DFT results

We ran r2SCAN+rVV10 on the (001) orthorhombic SnTi3 surface (9.4 Å slab) and found that its electronic density of states near the Fermi level (within about 0.2 eV) is 1.243 states/eV per atom.

We ran r²SCAN on the (100) Cd3SSe2 surface in No. 44 (4.3 Å slab) and found that its CBM depth below vacuum is 3.8 eV.

We ran PBE on the (010) Ge4SSnTe4 surface in No. 8 (8.4 Å slab) and found that its surface energy is 0.2 J m⁻².

We ran PBEsol on Si at the Al position (Si_Al) in C15 Al2Ca (site fraction 1/16) and found that its electronic density of states near the Fermi level (within about 0.4 eV) is 0.483 states/eV per atom.

When Zn at the Li position (Zn_Li) in Cl8CoLi6 in No. 139 (site fraction 1/12) is calculated with PBE, the substitution energy E_sub is 2.3 eV.

We ran SCAN on a neutral Al-on-Y antisite in YAlO3 in Pnma (40-atom cell, from the pure elements) (remark: doubtful: it includes the strain energy of another functional's geometry) and found that its formation enthalpy is 3.9 eV.

When Nb at the Ti position (Nb_Ti) in rock-salt titanium nitride (3.7% Nb doping) is calculated with PBEsol, the electronic density of states near the Fermi level (within about 0.4 eV) is 0.401 states/eV per atom.

When a slab cut parallel to the (110) plane of Si4TaTi (thickness t ≈ 8 Å (ordered-cell indices)) is calculated with PBE, the WF is 4.3 eV.

When TaAs2 in C2/m is calculated with PET-OMAD-S (machine-learned potential), the mean atomic volume is 18 Å³/atom.

When the (100) O6Sr2TiZr surface in No. 87 (8.5 Å slab) is calculated with vdW-DF-C09, the E_vac − E_VBM is 5.9 eV.

We ran PET-MAD-S 1.6 (machine-learned potential) on cesium lead bromide in No. 38 and found that its mean atomic volume is 41 Å³/atom. In experiments on CsPbBr3 (Pnma), the volume is 39.83 Å³/atom (diffraction).

We ran GFN1-xTB (tight binding) on a neutral Ge vacancy (site 3 of 3) in Ge3Si7 in P1 (30-atom cell) and found that its computed E_LUMO − E_HOMO is 0.000 eV.

We ran PBE on a neutral Si vacancy (site 6 of 6) in Ge2Si3 in R3m (40-atom cell, Ge-rich) and found that its formation enthalpy is 2.3 eV.

When rubidium chloride in No. 221 is calculated with vdW-DF-cx, the mean atomic volume is 29 Å³/atom. When RbCl (Fm-3m) is measured, the volume is 35.63 Å³/atom (diffraction).

When the (0001) hcp palladium surface in No. 194 (11.4 Å slab) is calculated with PBEsol, the electronic density of states near the Fermi level (within about 0.2 eV) is 2.322 states/eV per atom.

We ran PBE on a slab cut parallel to the (10-10) plane of molybdenum phosphide (thickness: approx. 8 Å) and found that its electronic density of states near the Fermi level (within about 0.2 eV) is 0.637 states/eV per atom.

When Cl at the C position (Cl_C) in rock-salt niobium carbide in No. 225 (6.25% Cl doping) is calculated with r²SCAN, the electronic density of states near the Fermi level (within about 0.4 eV) is 0.312 states/eV per atom.

We ran PBEsol on CdHg5S6 in No. 157 and found that its mean atomic volume is 25 Å³/atom.

When TiNiGe2 in Pmn21 is calculated with PET-OMat-S (machine-learned potential), the formation enthalpy is -0.3 eV/atom.

When a 2D form of AsGaP2Se6 in No. 146 (4 ML) is calculated with HSE06@PBE (remark: doubtful), the E_vac − E_VBM is 5.3 eV.

When a neutral N self-interstitial (N_i) in w-boron nitride in No. 186 (36 atoms per supercell) is calculated with WC, the computed largest spacing between adjacent energy levels near the Fermi level is 3.148 eV and the computed E_LUMO − E_HOMO is 0.000 eV. Measurements on undoped BN (adamantine) find a band gap of 6.5 eV (300 K).

When M'-yttrium tantalate is calculated with PBE, the computed energy band gap is 4.0 eV. Experiment gives YTaO4 (P2/c) an optical gap of 5.1 eV (at an unstated temperature, from absorption and luminescence, on a powder).

When the (10-10) surface of hcp Ir in P63/mmc (7.1 Å film) is calculated with vdW-DF-C09, the surface energy is 3.4 J m⁻².

We ran PBE on a neutral Ga vacancy (V_Ga) in ordered Ga0.25Al0.75N in No. 166 (32-atom simulation cell, with respect to the elemental phases) and found that its formation enthalpy is 4.7 eV.